First-principles data

Calculations on K4Mg2OsTaO6F6 in I4/mmm with r2SCAN+rVV10 yield a site magnetic moment (max.) of 1.16 Bohr magnetons, a magnetization of 0.00 T and an energy by which FM order is favored over the best competing order of -165.9 meV per magnetic atom.

With r²SCAN, we obtain for BN in Amm2 a cell volume per atom of 13 Å³/atom. Measurements on BN (F-43m) find a volume of 5.91 Å³/atom (diffraction).

With r²SCAN, we obtain for Na7VO6 in P4_2/nnm a cell volume per atom of 16 Å³/atom.

With r2SCAN+U, we obtain for CuFeO2 in I2_13 a cell volume per atom of 15 Å³/atom. Measurements on CuFeO2 (R-3m) find a volume of 11.41 Å³/atom (diffraction).

Calculations on W2Mo2Fe3 in P6/mmm with r²SCAN yield a magnetization M of 0.0 Bohr magnetons per atom.

Calculations on YIn3O6 in Ia-3 with r²SCAN yield an E_form of -2.3 eV/atom.

Calculations on Al2RhSe5 in Pbam with r2SCAN+rVV10 yield a crystal density of 5.00 g cm⁻³, an E_hull (compound itself excluded from the hull) of 97 meV/atom and an atomization energy per atom of 4.07 eV/atom.

Calculations on WNF in P6_3cm with r²SCAN yield a magnetization M of 0.0 Bohr magnetons per atom.

With r²SCAN, we obtain for the (041) surface of Co5AlSi2 in Pbam a surface formation energy of 1.9 J m-2.

Calculations on a (10-17)-oriented FeAlRh2O6 surface in R3 with r2SCAN+U yield a surface formation energy of 1.6 J m-2.

With r²SCAN, we obtain for OsNbO4 in P2_12_12 a magnetization M of 0.0 Bohr magnetons per atom.

Calculations on Cu2VO3 in P1 with r2SCAN+U yield an E_form of -1.5 eV/atom.